DFT results

## Al2SbAs in No. 115
r²SCAN results
mass density: 3.991 g cm⁻³
⟨d_NN⟩: 2.537 angstrom
mean nearest-neighbour (NN) distance of arsenic for a coordination number of 4: 2.503 angstrom
mean nearest-neighbour (NN) distance of antimony for a coordination number of 4: 2.636 angstrom

## GaAl5As6 in No. 25, neutral As-on-Al antisite defect (AsAl) (site 3 of 3), relative to the pure elements, supercell of 24 atoms
GGA-PBE results
remark: doubtful: it includes the strain energy of another functional's geometry
defect formation enthalpy ΔH_f: 2.30 eV

## In5P4As(11-20) in No. 160, film thickness 8.5 Å
PBE0+D3(BJ)-ATM results
calculated E_g (direct): 2.396 eV

## Sn2SSe(100) in No. 31, film thickness 8.2 Å
RPBE results
electron affinity: 3.93 eV

## Ba2NbSnO6 in No. 123
GGA-PBE results
remark: doubtful
DOS near E_F (about ±0.4 eV): 0.142 states/eV per atom

## Mo, thin film exposing the (111) face, roughly 10 Å in thickness, outermost Mo sites occupied by W
GGA-PBE results
DOS near E_F (about ±0.2 eV): 0.688 states/eV per atom

## Cd4S2SeTe in No. 8
Stillinger-Weber (force field) results
Voigt–Reuss–Hill shear modulus: 31.14 GPa
Hill Young's modulus E_H: 78.29 GPa
ν (Hill average): 0.257
longitudinal sound velocity v_l (polycrystalline): 4.197 km s⁻¹
isotropic aggregate V_S: 2.400 km s⁻¹
elastic-constant Debye temperature T_D: 262.5 K

## Mg2CdZnO4 in No. 6, Li substituting for Zn (LiZn), -1% biaxial strain in the (001) plane (indexed on the ordered cell), 1 in 4
GGA-PBEsol results
cell length a: 5.273 angstrom
b-axis lattice constant: 3.291 angstrom
c lattice constant: 5.874 angstrom
avg. dopant–NN distance (4 neighbors): 2.041 angstrom
change in average atomic volume: -0.129 %

## Pb3SSeTe in No. 156
HSE results
calculated electronic band gap: 0.99 eV

## NaAlSSe in R3m, (11-20) surface, 16.2 Å film
r²SCAN results
remark: doubtful: it includes the strain energy of another functional's geometry
surface energy σ: 0.43 J/m^2

## 6R-TaS2, neutral H in an interstitial position (H_i), 24-atom simulation cell, Ta-rich chemical potentials
PET-MAD-S 1.6 (machine-learned potential) results
remark: doubtful: it includes the strain energy of another functional's geometry
defect formation enthalpy ΔH_f: -0.05 eV

## GaAl4 in P-1, neutral Ga vacancy, 35-atom cell
GGA-PBEsol results
DOS near E_F (about ±0.4 eV): 0.400 states/eV per atom

## D03 Fe3Si(110), film thickness 7.8 Å
GGA-PBEsol results
surface energy σ: 2.60 J/m^2

## Mg3SeTe2 in I-4m2, Mn substituting for Mg (next to 2 Se and 2 Te), 16.7% Mn
r²SCAN results
total spin moment per cell: 5 μ_B
largest on-site spin moment: 4.411 μ_B

## GeSi7 in No. 146, Al substituting for Ge (AlGe), 1 out of 4
GFN1-xTB (tight binding) results
DOS near E_F (about ±0.4 eV): 0.291 states/eV per atom

## BaCuNiAs2 in No. 119
PET-OMat-S (machine-learned potential) results
formation energy per atom: -0.56 eV per atom

## Fe2P-type Pt2Ge(10-10) in No. 189, film thickness 11.8 Å
PET-OMAD-S (machine-learned potential) results
surface energy σ: 1.50 J/m^2

## ZrCuInBi in No. 129
GGA-PBE results
mean atomic volume: 21.5 Å3/atom

## Ta3NbC2N2 in No. 139
PET-OMAD-S (machine-learned potential) results
mean atomic volume: 10.7 Å3/atom

## As2Sb2Se3Te3 in No. 8, neutral As-on-Sb antisite defect (AsSb) (site 1 of 2), 30-atom host supercell
PBE0@PBE results
calculated width of the largest electronic gap close to E_F: 0.890 eV
calculated highest occupied to lowest unoccupied eigenvalue gap: 0.890 eV

## K4Na4O2I3Cl in Amm2
LDA results
remark: doubtful: it includes the strain energy of another functional's geometry
formation energy per atom: -1.52 eV per atom

## GaSnTe2(110) in No. 123, film thickness 12.2 Å
GGA-PBEsol results
DOS near E_F (about ±0.2 eV): 0.441 states/eV per atom

## Pb4Sb in No. 2, In substituting for Pb (InPb) (next to 10 Pb and 2 Sb), 1 out of 28
GGA-PBE results
remark: doubtful: the cells may differ in a second way, such as a distortion that only some of them made, so their differences needn't come from the stated change
DOS near E_F (about ±0.4 eV): 0.553 states/eV per atom

## Ti3Se4(0001) in No. 176, film thickness 5.3 Å
LDA results
valence band maximum below the vacuum level: 4.71 eV

## GaSb in Pa-3, (001) surface, 11.3 Å film
GGA-PBE results
work function Φ: 4.31 eV
experiment: GaSb (zincblende, F-43m): work function 4.76 eV

## ZrTiO4 in P21, (100) surface, 9.9 Å film
PBE+U results
calculated electronic band gap: 2.57 eV
experiment: bulk ZrTiO4 (alloy, Pbcn): band gap 3.65 eV (diffuse reflectance at room temperature)

## FeCoB2 in Amm2
MACE-MPA-0 (machine-learned potential) results
mean atomic volume: 7.8 Å3/atom

## SnGeS2Se2 in No. 6
PBE+D3(BJ) results
average spacing between neighboring layers: 5.863 angstrom

## wurtzite BN(10-10), film thickness 11.0 Å
GGA-PBEsol results
valence band maximum below the vacuum level: 6.48 eV

## Ta3SbO10 in Pm, W substituting for Ta (site 3 of 3), 1 in 6
GGA-PBEsol results
remark: doubtful
total spin moment per cell: 0.334 μ_B
largest on-site spin moment: 0.064 μ_B

## LiHg3 in P63/mmc, Mg substituting for Li, under +1.2% of biaxial strain in the (0001) plane, 1 in 6
r²SCAN results
remark: doubtful: it includes the strain energy of another functional's geometry
energy of substitution: 0.43 eV

## Si2CGe in No. 160
GGA-PBE results
remark: doubtful: it includes the strain energy of another functional's geometry
formation energy per atom: 0.39 eV per atom